Computed values

Experiment gives GeBr2 (P21/c) a volume of 30.49 Å³/atom (diffraction). At the r²SCAN+D4 level, trigonal GeBr2 [P-3m1, #164] shows an atomic volume of 30 Å³ per atom.
At the r²SCAN level, a hexagonal RbZnP(11-21) slab [P63/mmc, #194] shows a surface energy γ of 0.5 J/m².